DFT results

formula  symmetry  case  theory  result  expt.
CdIn2S4  I-4  -  PET-OMAD-S (machine-learned potential)  volume 25.3 Å³ per atom  CdIn2S4 (Fd-3m): volume = 22.48 Å³/atom (diffraction)
Mg2Cd2ZnS5  Imm2  -  r²SCAN  volume 23.1 Å³ per atom  -
Zr3Hf2AlC2  P3m1  -  PBEsol  elastic constant C33 232.7 GPa; elastic constant C44 68.85 GPa; Poisson's ratio (Hill average) 0.244; longitudinal speed of sound in a polycrystal 5.410 km/s; transverse speed of sound in a polycrystal 3.146 km/s; elastic Debye temperature 402.2 K  -
ScInAl2N4  P-4m2  +2.4% biaxial strain in the (001) plane  PBEsol  energy relative to the unstrained cell 7.303 meV/atom; mean in-plane stress, positive in tension 3.760 GPa  -